DFT results

Task: estimate the vdW-DF2 result for CsCl-type RuAl.
Answer: formation enthalpy -0.66 eV per atom
As measured, it has a formation enthalpy of -120 kJ/mol, or -0.64 eV/atom.

Task: estimate the B3LYP result for W₅B₂₁ (P6₃/m) (remark: perhaps far from converged in the k-mesh).
Answer: isotropic shear modulus 248 GPa, tensile modulus (isotropic) 575 GPa and isotropic Poisson's ratio 0.162

Task: estimate the r²SCAN+rVV10, corrected for spin-orbit coupling result for Cs₃Cu₂I₅ (Pnma).
Answer: formation enthalpy -1.15 eV per atom

Task: estimate the r²SCAN, with HSE06's ε∞ result for columbite-(Mn) (MnNb₂O₆).
Answer: total (electronic + ionic) dielectric constant 23.4
Measurements on it find a static permittivity of 22.4 (ceramic, microwave frequency).

Task: estimate the revPBE+D3 result for TlTaS₃ (Pnma).
Answer: theoretical direct band gap 0.23 eV
Experimentally, it has a band gap of 0.78 eV (chain structure of edge-sharing double octahedra, powder, optical measurement).

Q: What does DFT (PBEsol) give for CePt (Cmcm)?
A: The Ce spin magnetic moment m_s is 0.35 μ_B.

Q: What does BLYP give for Ba₂ZnSi₂O₇ (C2/c)?
A: The unit cell dimension a is 8.611 Å, the b lattice parameter is 10.960 Å, the lattice constant c is 8.629 Å and the lattice parameter β is 110.75 deg.

Task: estimate the r²SCAN+D3 result for Mo.
Answer: elastic modulus C33 509 GPa, elastic modulus C44 111 GPa and elastic modulus C66 111 GPa
In experiments on Mo (Im-3m), the C44 is 110 GPa (bcc).

Q: What does optB86b-vdW, Reuss's bound, as under hydrostatic pressure give for rhombohedral Bi2Se3 (R-3m)?
A: The bulk modulus K is 32 GPa.
Experimentally, Bi2Se3 (R-3m) has a bulk modulus of 53 GPa (rhombohedral tetradymite, 300 K, high-pressure powder XRD).

Task: estimate the DFT (PBE) result for L12 Fe₃Pt (Pm3̄m).
Answer: formation enthalpy -0.07 eV per atom

Q: What does vdW-DF3-opt2 give for zinc-blende MnS (remark: without LO-TO splitting)?
A: The highest Γ-point phonon frequency is 299 1/cm.
When MnS (rock salt, Fm-3m) is measured, the highest zone-centre phonon is 185 cm⁻¹ (infrared reflectance).

Task: estimate the HSE06 hybrid DFT result for zinc-blende BP.
Answer: elastic modulus C33 366 GPa, elastic modulus C44 200 GPa and elastic modulus C66 200 GPa
As measured, it has a C44 of 160 GPa (293 K).